Task: estimate the PBEsol result for CuInTe2 (I-42d) (+1.5% biaxial strain in the (100) plane).
Answer: V/N 29.9 Å3/atom
Measurements on unstrained CuInTe2 (I-42d) find a volume of 29.33 Å³/atom (diffraction).

Q: What does MACE-MPA-0 (machine-learned potential) give for TaCoGe<sub>2</sub>Si<sub>2</sub> (R3m, rhombohedral)?
A: The V/N is 15.5 Å3/atom.